Simulation summary

Task: estimate the LDA (VWN) result for O1-CoO2 in P-3m1.
Answer: magnetic moment per atom 0.21 μ_B/atom

Task: estimate the DFT (r2SCAN) result for Ga substituting for Ni in MnNiF₄ in Cmmm, #65 (1 in 4).
Answer: total spin moment ms of the cell 15 μ_B and highest spin magnetic moment among all atomic sites 4.206 μ_B

Task: estimate the DFT-PBEsol result for the (101̄0) ordered Zr₀.₅Ti₀.₅ surface in P3̄m1, #164 (10.5 Å film).
Answer: nearest-neighbor distance averaged over all atoms 2.858 angstrom, vertical distance between the film's topmost and bottommost nuclei 9.030 angstrom and shortest interatomic contact 2.762 angstrom

Q: What does PBE+D3(BJ) give for a neutral As interstitial in wurtzite AlAs in P63mc (48-atom cell)?
A: The total spin moment ms of the cell is 1 μ_B and the highest spin magnetic moment among all atomic sites is 0.138 μ_B.

Task: estimate the DFT-PBEsol result for HfSiC2 in R3m (remark: doubtful: the cell is unstable against strain in DFT).
Answer: c11 294.7 GPa, c12 99.75 GPa, c13 101.4 GPa, c33 375.7 GPa and c44 -13.04 GPa

Q: What does PET-OMat-S (machine-learned potential) give for GeSiCSn in P3m1, #156?
A: The E_form is 0.38 eV/atom.

Task: estimate the DFT-PBEsol result for the (110) PtNiGe₂ surface in Pmc2₁, #26 (12.4 Å film) (remark: doubtful: it includes the strain energy of another functional's geometry).
Answer: surface energy γ 1.25 J/m^2

Q: What does RPBE give for ordered Ge₀.₇₅Sn₀.₂₅ in Pmn2₁, #31?
A: The E_form is 0.04 eV/atom.

Q: What does WC give for wurtzite gallium(III) phosphide in P6₃mc, #186?
A: The computed bandgap is 1.21 eV.
Experimentally, GaP (P63mc) has a band gap of 2.19 eV (nanostructure, film, 10 K, photoluminescence excitation).

Q: What does DFT-PBEsol give for the (010) TaVNbWO₈ surface in Imm2, #44 (10.2 Å film)?
A: The electronic density of states near the Fermi level (within about 0.2 eV) is 0.527 states/eV per atom.

Task: estimate the DFT-PBEsol result for Br substituting for Te (site 1 of 3) in ordered ZnSe₀.₅Te₀.₅ in Pm, #6 (1 in 6).
Answer: lattice parameter a 7.209 angstrom, b-axis lattice constant 4.150 angstrom, c-axis length 10.14 angstrom, average distance from the dopant site to its 4 nearest neighbors 2.683 angstrom and ΔV/V (per-atom volumes) 0.860 %

Task: estimate the SevenNet-l3i5 (machine-learned potential) result for a neutral Os vacancy in rutile osmium dioxide (24-atom cell, O-rich).
Answer: formation energy E_f -1.87 eV